DFT (r2SCAN) run on Ga₂MgC₂ (P3) finished: heat of formation = -0.04 eV atom⁻¹
DFT (r2SCAN) run on BiCrTb₆Te (P6̄) finished: heat of formation = -0.60 eV atom⁻¹
DFT (r2SCAN) run on MoAu₄O₄ (I4/mmm) finished: heat of formation = -0.68 eV atom⁻¹
DFT (r2SCAN) run on boron (B) (R3̄m) finished: heat of formation = 0.18 eV atom⁻¹; vs experiment: B (amorphous): formation enthalpy 0.9 kcal/mol (298 K)
DFT (r2SCAN) run on BeB3N4 (P-43m) finished: heat of formation = -1.01 eV atom⁻¹
r2SCAN+rVV10 run on Ti3RuS6 (R-3) finished: heat of formation = -1.42 eV atom⁻¹
DFT (r2SCAN) run on WMo2N3 (P63mc) finished: heat of formation = -0.44 eV atom⁻¹
DFT (r2SCAN) run on lead fluoride (PbF₂) (I4/mmm) finished: heat of formation = -2.35 eV atom⁻¹; vs experiment: PbF2 (Pnma): formation enthalpy -677 kJ/mol (298.15 K, handbook compilation of thermochemical data)
r2SCAN0 run on La₂Ca₅O₆ (R3̄m) finished: heat of formation = -2.87 eV atom⁻¹
r2SCAN+U+rVV10 run on manganese ferrite (MnFe₂O₄) (R3̄m) finished: heat of formation = -1.69 eV atom⁻¹; vs experiment: MnFe2O4 (cubic, Fd-3m): formation enthalpy -1226 kJ/mol (298 K)
DFT (r2SCAN) run on NbCu₂O₄F (Cmc2₁) finished: heat of formation = -1.84 eV atom⁻¹
DFT (r2SCAN) run on PdMgSr₄Si₂ (I4/mcm) finished: heat of formation = -0.47 eV atom⁻¹